Simulation summary

- cubic S (Pm-3m), uniaxial [111] strain of +0.5%: DFT-PBE (remark: doubtful: the k-mesh, or the interpolation on it, may be too coarse) volume 17.1 Å3/atom; vs observed: unstrained S (Fddd): volume 25.32 Å³/atom (diffraction)
- cubic perovskite BaO₃Zr, under biaxial strain of +1.5% in the (001) plane: CHGNet 0.3.0 (machine-learned potential) volume 15.7 Å3/atom; vs observed: unstrained BaO3Zr (Pm-3m): volume 14.73 Å³/atom (diffraction)
- wurtzite SZn, hexagonal wurtzite as starting point: MACE-MPA-0 (machine-learned potential) volume 20.3 Å3/atom; vs observed: volume 19.81 Å³/atom (diffraction)
- monoclinic H₁₂N₆NiO₄ (C2/m): rev-vdW-DF2 volume 8.1 Å3/atom